First-principles data

Pd$_4$BC in I422, No. 97
functional: DFT (PBEsol)
ΔH$_f$: 0.36 eV/atom

wurtzite magnesia
functional: DFT (PBE)
theoretical energy band gap: 3.52 eV
measured: MgO (rock salt, Fm-3m): band gap = 7.83 eV

Hf$_2$BaSrO$_6$ in Fm$\bar{3}$m, No. 225
functional: MACE-MPA-0 (machine-learned potential)
lowest zone-center optical phonon frequency (negative if imaginary): -117.9 cm-1

CuAu-type GaInAs$_2$
functional: B3LYP
remark: doubtful: the run may have ended in a false, metastable or unconverged electronic or spin state
theoretical smallest direct gap: 0.333 eV
measured: Ga0.5In0.5As (alloy, F-43m): band gap = 0.72 eV (polycrystal, 300 K, direct, n = 5e16 to 2.5e18 cm-3, photoconductivity)

SnFe$_2$PbO$_6$ in R3, No. 146
functional: DFT (PBE)
effective mass of electrons: 1.03 m0

β-tin(IV) nitride
functional: DFT (PBE)
ΔH$_f$: 0.33 eV/atom

MoTe$_2$ (molybdenum ditelluride), atomically thin sheet
functional: hybrid DFT (HSE06)
theoretical smallest direct gap: 1.668 eV

Ruddlesden-Popper strontium orthostannate in I4/mmm, No. 139, +2.4% biaxial strain in the (100) plane, other dimensions held
functional: DFT (PBEsol)
remark: doubtful
strain energy: 14.66 meV/atom

wurtzite boron nitride, +2.4% uniaxial strain along [1-100]
functional: DFT (PBE)
mean transverse normal strain: -0.209 %

AlGaY$_2$O$_6$ in R3, No. 146
functional: DFT (PBEsol)
theoretical smallest direct gap: 4.590 eV

Chevrel phase CaMo$_6$S$_8$, +1.6% uniaxial strain along [0001]
functional: GFN1-xTB (tight binding)
theoretical energy band gap: 0.00 eV
measured: unstrained CaMo6S8 (Chevrel phase, R-3): band gap = 0 eV (a metal, no gap)

TaB$_2$ (tantalum diboride) in P6$_3$/mmc, No. 194
functional: MACE-MPA-0 (machine-learned potential)
V/N: 9.7 Å^3/atom
measured: TaB2 (P6/mmm): volume = 8.93 Å³/atom (diffraction)

NbBiLi$_2$O$_6$ in R3, No. 146, +2% biaxial strain in the (10-10) plane
functional: DFT (PBE)
remark: doubtful
effective mass of electrons: 0.82 m0

VNiAs in F-43m, on the lattice of VNiSb
functional: DFT (PBEsol)
VRH shear modulus G: 24.39 GPa
Hill-averaged Young's modulus: 65.75 GPa
stiffness matrix element C11: 92.04 GPa
stiffness matrix element C12: 62.04 GPa
stiffness matrix element C44: 33.79 GPa
largest local magnetic moment (spin contribution): 1.841 Bohr magnetons

high-pressure rhombohedral KO$_3$Cl
functional: DFT (PBEsol)
total (electronic + ionic) dielectric constant: 5.7
measured: KO3Cl (P21/m): static permittivity = 5.1 (298 K, at 2 MHz)

ZnMn$_6$GeC$_2$ in P4/mmm, No. 123, +4.5% shear strain between [100] and [001]
functional: DFT (PBEsol)
average DOS within approximately ±0.2 eV of the Fermi level: 0.763 states/eV per atom
spin polarization ratio near the Fermi energy: -41.64 %
largest local magnetic moment (spin contribution): 2.175 Bohr magnetons
strain energy: 4.415 meV/atom
σ$_{shear}$: 3.069 GPa

AlGaSc$_2$O$_6$ in P$\bar{6}$m2, No. 187, -2.25% uniaxial strain along [1-100], other dimensions held
functional: DFT (PBEsol)
effective mass of electrons: 0.56 m0

GeSi$_3$ in R3m, No. 160, +1.2% biaxial strain in the (0001) plane
functional: PBE0
theoretical smallest direct gap: 2.146 eV

BiSbSe$_3$, atomically thin sheet, -1% uniaxial strain along a shortest lattice vector
functional: HSE06@PBE
theoretical smallest direct gap: 1.490 eV

Si$_3$GeO$_8$ in P1, No. 1
functional: DFT (r2SCAN)
V/N: 17.5 Å^3/atom

HfPtS4 in P2/m
functional: PBE+D3(BJ)
D$_{calc}$: 7.035 g/cm³
average distance from each atom to its closest neighbor: 2.441 angstrom
a-axis length: 5.633 angstrom
b: 3.589 angstrom
unit-cell edge length c: 5.862 angstrom
lattice parameter β (conventional cell): 92.30 deg

cubic K2SiF6 in Fm-3m, -0.8% uniaxial strain along [001]
functional: BLYP
strain energy: 0.087 meV/atom
uniaxial stress (tension positive): -0.208 GPa

MnNiGeSn in F$\bar{4}$3m, No. 216
functional: PET-OMat-S (machine-learned potential)
stiffness matrix element C11: 53.91 GPa
stiffness matrix element C12: 94.39 GPa
stiffness matrix element C44: -12.71 GPa

TaTiSiGe in Pmmn, No. 59, +2.4% biaxial strain in the (100) plane
functional: DFT (PBE)
V/N: 16.3 Å^3/atom